{"formula": "InGa7Se4S4", "sg": "Pm", "case": "Bi substituting for Se (site 3 of 4), 1 in 8", "xc": "r2SCAN+D3(BJ)-ATM", "substitution energy [eV]": 2.50}
{"formula": "zircon-type yttrium orthovanadate", "case": "Pb at the vanadium position (Pb_V), substituted fraction x = 1/6", "xc": "DFT (r2SCAN)", "substitution energy [eV]": 10.07}
{"formula": "InCdRbI4Br2", "sg": "#5", "xc": "MACE-MPA-0+D3(BJ) (machine-learned potential)", "speed of sound (shear waves, polycrystal) [km/s]": 0.958, "Debye temperature from elastic constants [K]": 93.57}
{"formula": "hexagonal yttrium disilicide", "lab value": "a = 3.83, c = 4.14 Å (diffraction), density = 4.265 g/cm³ (hexagonal, X-ray)", "xc": "DFT (r2SCAN)", "a [angstrom]": 4.073, "lattice constant c [angstrom]": 3.994, "calculated density [g/cm^3]": 4.199, "average distance from each atom to its closest neighbor [angstrom]": 2.596, "minimum atomic pair distance r_min [angstrom]": 2.351}